Calculated properties

When unstrained CaO (Fm-3m) is measured, the static permittivity is 11.8 (ceramic, at 1 MHz). rock-salt CaO in Fm-3m (+1.6% biaxial strain in the (111) plane, other dimensions held) was studied in LDA, where its static permittivity equals 16.2.
When unstrained BN (cubic, F-43m) is measured, the static permittivity is 7.1 (300 K, IR reflectivity). BN in F-43m (+2% uniaxial strain along [001], other dimensions held) was studied in r2SCAN, where its static permittivity equals 7.1.
Within PBEsol, tetragonal La2GeMoO8 in I-4 is found to have a static permittivity of 17.9.
Measurements on GaN (F-43m) find a static permittivity of 9.3 (zincblende). zinc-blende GaN was studied in r2SCAN+D4, where its static permittivity equals 9.8.
Experimentally, In2S3 (I41/amd) has a static permittivity of 13.5. monoclinic In2S3 in C2/m was studied in PBEsol (remark: doubtful), where its static permittivity equals 26.2.
Within r2SCAN, monoclinic PtBaO3 in C2/m is found to have a static permittivity of 16.7.
Within PBEsol, tetragonal ZnCu2I4 in I-42m is found to have a static permittivity of 7.2.
K2PbSTe in P21/m (+1.2% shear strain between [100] and [010]) was studied in r2SCAN, where its static permittivity equals 9.3.
monoclinic Sc2Sr2O5 in C2/m (at 10 GPa) was studied in r2SCAN, where its static permittivity equals 13.3.
rhombohedral Al2MgBa2O6 in R-3m was studied in PBEsol, where its static permittivity equals 17.6.
Zr2GeSnO8 in I-4 was studied in PBEsol, where its static permittivity equals 31.6.
tetragonal GeS2 in P4_12_12 was studied in PBEsol, where its static permittivity equals 10.6.
triclinic ScLu3S8 in P1 was studied in PBEsol, where its static permittivity equals 13.0.
As measured, TiLa2MgO6 (P21/c) has a static permittivity of 28.4 (powder, Hakki-Coleman microwave resonator). Within r2SCAN, monoclinic TiLa2MgO6 in C2/m is found to have a static permittivity of 35.2.
Within PBEsol, tetragonal GaAsO4 in I4_1/amd is found to have a static permittivity of 54.4.
Within r2SCAN, Mg2KInS4 in I-42m (on the lattice of Mg2AgInS4) is found to have a static permittivity of 6.0.
Within PBEsol, trigonal Sc2La4O9 in P-3m1 is found to have a static permittivity of 33.1.
tetragonal Pb2CsF5 in I4/mmm (+1.6% uniaxial strain along [100], other dimensions held) was studied in r2SCAN, where its static permittivity equals 28.9.
When unstrained BaO2 (I4/mmm) is measured, the static permittivity is 10.7 (298 K, at 2 MHz). tetragonal BaO2 in I4/mmm (-0.75% uniaxial strain along [001]) was studied in PBEsol, where its static permittivity equals 16.0.
cubic GaB3N4 in P-43m was studied in PBEsol, where its static permittivity equals 9.1.
Within r2SCAN+D3(BJ)-ATM, orthorhombic AlIn3P3As in Amm2 (-1.2% biaxial strain in the (010) plane) is found to have a static permittivity of 11.7.
Within PBEsol, monoclinic CuYS2 in P2/m (remark: doubtful) is found to have a static permittivity of 15.5.
Within r2SCAN, rhombohedral WRb3O3F3 in R3 (+4.5% shear strain between [1-100] and [11-20]) is found to have a static permittivity of 7.6.
LaC3O6H3 in R3m was studied in PBEsol, where its static permittivity equals 7.8.